First-principles data

Within r²SCAN, orthorhombic NiCuAl [Cmcm] is found to have a spin polarisation of the current, negative for the minority spin of 0.00 %, a lowest plasma frequency of any direction of 4.97 eV, a highest plasma frequency of any direction of 7.19 eV, a resistivity times mean free path of 10.9 10⁻¹⁶ Ω m², a resistivity times mean free path, along the best axis of 7.8 10⁻¹⁶ Ω m² and a resistivity times mean free path, along the worst axis of 15.1 10⁻¹⁶ Ω m².

Within r²SCAN, orthorhombic Ti3Rh5 [Pbam] is found to have a spin polarisation of the current, negative for the minority spin of 0.00 %, a lowest plasma frequency of any direction of 2.91 eV, a highest plasma frequency of any direction of 3.26 eV, a resistivity times mean free path of 19.0 10⁻¹⁶ Ω m², a resistivity times mean free path, along the best axis of 16.5 10⁻¹⁶ Ω m² and a resistivity times mean free path, along the worst axis of 22.5 10⁻¹⁶ Ω m².

CoGaAl [Pmmm] was studied in r²SCAN, where its spin polarisation of the current, negative for the minority spin equals 5 %, its lowest plasma frequency of any direction equals 4.81 eV, its highest plasma frequency of any direction equals 6.40 eV, its resistivity times mean free path equals 10.3 10⁻¹⁶ Ω m², its resistivity times mean free path, along the best axis equals 8.6 10⁻¹⁶ Ω m² and its resistivity times mean free path, along the worst axis equals 16.2 10⁻¹⁶ Ω m².

Ni3RhSi4 [Pm] was studied in r²SCAN, where its spin polarisation of the current, negative for the minority spin equals 0.00 %, its lowest plasma frequency of any direction equals 2.97 eV, its highest plasma frequency of any direction equals 4.76 eV, its resistivity times mean free path equals 16.9 10⁻¹⁶ Ω m², its resistivity times mean free path, along the best axis equals 13.0 10⁻¹⁶ Ω m² and its resistivity times mean free path, along the worst axis equals 32.6 10⁻¹⁶ Ω m².

iridium was studied in r²SCAN, where its spin polarisation of the current, negative for the minority spin equals 0.00 %, its lowest plasma frequency of any direction equals 10.85 eV, its highest plasma frequency of any direction equals 10.85 eV, its resistivity times mean free path equals 3.7 10⁻¹⁶ Ω m², its resistivity times mean free path, along the best axis equals 3.7 10⁻¹⁶ Ω m² and its resistivity times mean free path, along the worst axis equals 3.7 10⁻¹⁶ Ω m². Measurements on Ir (Fm-3m) find a product of resistivity and mean free path of 3.8 10⁻¹⁶ Ω m² (film, 295 K, by Fuchs' model, Fuchs-Sondheimer fit of resistivity against thickness).

Within r2SCAN+rVV10, orthorhombic Li2RhCu [Pmmm] is found to have a spin polarisation of the current, negative for the minority spin of 0.00 %, a root-mean-square Fermi velocity of 6.46 10⁵ m/s, a lowest plasma frequency of any direction of 2.85 eV, a resistivity times mean free path of 10.8 10⁻¹⁶ Ω m², a resistivity times mean free path, along the best axis of 7.5 10⁻¹⁶ Ω m² and a resistivity times mean free path, along the worst axis of 29.6 10⁻¹⁶ Ω m².

cubic ZrNi4In [F-43m] was studied in r²SCAN, where its spin polarisation of the current, negative for the minority spin equals 13 %, its lowest plasma frequency of any direction equals 3.13 eV, its highest plasma frequency of any direction equals 3.13 eV, its resistivity times mean free path equals 13.9 10⁻¹⁶ Ω m², its resistivity times mean free path, along the best axis equals 13.9 10⁻¹⁶ Ω m² and its resistivity times mean free path, along the worst axis equals 13.9 10⁻¹⁶ Ω m².

Within r²SCAN, La2Cu3Zn2 [Cmcm] is found to have a spin polarisation of the current, negative for the minority spin of 0.00 %, a lowest plasma frequency of any direction of 3.04 eV, a highest plasma frequency of any direction of 3.96 eV, a resistivity times mean free path of 16.6 10⁻¹⁶ Ω m², a resistivity times mean free path, along the best axis of 12.9 10⁻¹⁶ Ω m² and a resistivity times mean free path, along the worst axis of 19.9 10⁻¹⁶ Ω m².

tetragonal Ni4Cu3Si [I4/mmm] was studied in r²SCAN, where its spin polarisation of the current, negative for the minority spin equals 0.00 %, its lowest plasma frequency of any direction equals 4.79 eV, its highest plasma frequency of any direction equals 6.43 eV, its resistivity times mean free path equals 9.7 10⁻¹⁶ Ω m², its resistivity times mean free path, along the best axis equals 6.9 10⁻¹⁶ Ω m² and its resistivity times mean free path, along the worst axis equals 12.1 10⁻¹⁶ Ω m².

tetragonal Zr2CuAl5 [P4/mmm] was studied in r²SCAN, where its spin polarisation of the current, negative for the minority spin equals 0.00 %, its lowest plasma frequency of any direction equals 4.83 eV, its highest plasma frequency of any direction equals 5.23 eV, its resistivity times mean free path equals 17.1 10⁻¹⁶ Ω m², its resistivity times mean free path, along the best axis equals 16.3 10⁻¹⁶ Ω m² and its resistivity times mean free path, along the worst axis equals 17.5 10⁻¹⁶ Ω m².

orthorhombic CaNi2Al [Pmma] was studied in r²SCAN, where its spin polarisation of the current, negative for the minority spin equals 0.00 %, its lowest plasma frequency of any direction equals 4.01 eV, its highest plasma frequency of any direction equals 4.83 eV, its resistivity times mean free path equals 12.1 10⁻¹⁶ Ω m², its resistivity times mean free path, along the best axis equals 10.1 10⁻¹⁶ Ω m² and its resistivity times mean free path, along the worst axis equals 14.4 10⁻¹⁶ Ω m².

monoclinic Co6Al19 [C2/m] was studied in r²SCAN, where its spin polarisation of the current, negative for the minority spin equals 0.00 %, its lowest plasma frequency of any direction equals 1.95 eV, its highest plasma frequency of any direction equals 3.28 eV, its resistivity times mean free path equals 29.5 10⁻¹⁶ Ω m², its resistivity times mean free path, along the best axis equals 19.1 10⁻¹⁶ Ω m² and its resistivity times mean free path, along the worst axis equals 45.2 10⁻¹⁶ Ω m².

Within r²SCAN, L12 titanium trialuminide [Pm-3m] is found to have a spin polarisation of the current, negative for the minority spin of 0.00 %, a lowest plasma frequency of any direction of 6.05 eV, a highest plasma frequency of any direction of 6.05 eV, a resistivity times mean free path of 9.4 10⁻¹⁶ Ω m², a resistivity times mean free path, along the best axis of 9.4 10⁻¹⁶ Ω m² and a resistivity times mean free path, along the worst axis of 9.4 10⁻¹⁶ Ω m².

hexagonal GdNi2Al3 [P6/mmm] was studied in r²SCAN, where its spin polarisation of the current, negative for the minority spin equals 7 %, its lowest plasma frequency of any direction equals 3.24 eV, its highest plasma frequency of any direction equals 4.39 eV, its resistivity times mean free path equals 20.0 10⁻¹⁶ Ω m², its resistivity times mean free path, along the best axis equals 14.9 10⁻¹⁶ Ω m² and its resistivity times mean free path, along the worst axis equals 24.0 10⁻¹⁶ Ω m².

tetragonal LaIr2Al9 [I4_1/amd] was studied in r²SCAN, where its spin polarisation of the current, negative for the minority spin equals 0.00 %, its lowest plasma frequency of any direction equals 1.84 eV, its highest plasma frequency of any direction equals 3.32 eV, its resistivity times mean free path equals 28.9 10⁻¹⁶ Ω m², its resistivity times mean free path, along the best axis equals 16.8 10⁻¹⁶ Ω m² and its resistivity times mean free path, along the worst axis equals 45.3 10⁻¹⁶ Ω m².

tetragonal Mn3Al5 [I4/mmm] was studied in r²SCAN, where its spin polarisation of the current, negative for the minority spin equals -26 %, its lowest plasma frequency of any direction equals 3.42 eV, its highest plasma frequency of any direction equals 3.52 eV, its resistivity times mean free path equals 20.4 10⁻¹⁶ Ω m², its resistivity times mean free path, along the best axis equals 20.1 10⁻¹⁶ Ω m² and its resistivity times mean free path, along the worst axis equals 21.0 10⁻¹⁶ Ω m².